r²SCAN shifted to the HSE06 gap gives rhombohedral perovskite AlLaO<sub>3</sub> an ordinary-ray index of refraction at a wavelength of 589 nm of 2.06 and a refractive index at 589 nm for light polarized along c of 2.05. Experimentally, it has a refractive index of 2 (single crystal, at 611 nm) and a refractive index of 2 (at 1240 nm, spectroscopic ellipsometry).
r²SCAN shifted to the HSE06 gap gives NpRb<sub>2</sub>CsF<sub>6</sub> (C2/m) a refractive index along the b axis at 589 nm of 1.47, a refractive index n for 589 nm light polarised almost normal to the a–b plane of 1.47 and a principal refractive index at 589 nm (8° from a) of 1.51.
r²SCAN+rVV10 shifted to the HSE06 gap predicts that Tl<sub>2</sub>RbCsBr<sub>4</sub> (P2/m) has a refractive index n at 589 nm for polarisation normal to (100) of 1.90, a refractive index along the b axis at 589 nm of 1.92 and a refractive index at 589 nm for light polarized along c of 1.92.
r²SCAN+U shifted to the HSE06 gap predicts that NiCuRb<sub>2</sub>Cl<sub>6</sub> (I4/mmm) has an ordinary-ray index of refraction at a wavelength of 589 nm of 2.27 and a refractive index at 589 nm for light polarized along c of 1.90.
r²SCAN shifted to the HSE06 gap+SOC predicts that Na3AcBi2S6 (C2/m) has a refractive index along c* at a wavelength of 589 nm of 2.91, a refractive index along the b axis at 589 nm of 3.19 and a n (E ∥ a, λ = 589 nm) of 3.19.
r²SCAN shifted to the HSE06 gap+SOC gives Ca2MgI6 (P-31m) an ordinary-ray index of refraction at a wavelength of 589 nm of 2.05 and a refractive index at 589 nm for light polarized along c of 2.01.
r²SCAN+rVV10 shifted to the HSE06 gap gives monoclinic GaTe a refractive index along the b axis at 589 nm of 3.44, a refractive index at 589 nm at 3° to the c axis of 3.44 and a principal refractive index at 589 nm (axis close to the bc-plane normal) of 3.58.
r²SCAN+U shifted to the HSE06 gap gives NiPbSr<sub>2</sub>O<sub>5</sub> (Cmc2<sub>1</sub>) a n (E ∥ a, λ = 589 nm) of 2.20, a refractive index along the b axis at 589 nm of 2.41 and a refractive index at 589 nm for light polarized along c of 2.11.
r²SCAN shifted to the HSE06 gap+SOC predicts that Ba2BiCl (R-3m) has an ordinary-ray index of refraction at a wavelength of 589 nm of 2.76 and a refractive index at 589 nm for light polarized along c of 3.38.
r²SCAN shifted to the HSE06 gap predicts that Ag<sub>3</sub>AsF<sub>12</sub> (P-1) has a refractive index at 589 nm at 3° to the c axis of 1.30, a principal refractive index at 589 nm (25° from a) of 2.13 and a refractive index at 589 nm in a direction 28° from the b axis of 2.21.
r²SCAN+rVV10 shifted to the HSE06 gap predicts that Mg<sub>2</sub>PbK<sub>3</sub>Cl<sub>9</sub> (P-3m1) has an ordinary-ray index of refraction at a wavelength of 589 nm of 1.74 and a refractive index at 589 nm for light polarized along c of 1.78.
r²SCAN+U shifted to the HSE06 gap gives KFe<sub>3</sub>H<sub>4</sub>P<sub>3</sub>O<sub>12</sub>F<sub>2</sub> (C2/c) a refractive index at 589 nm at 28° to the c axis of 1.60, a refractive index along the b axis at 589 nm of 1.62 and a principal refractive index at 589 nm (42° from a) of 1.64.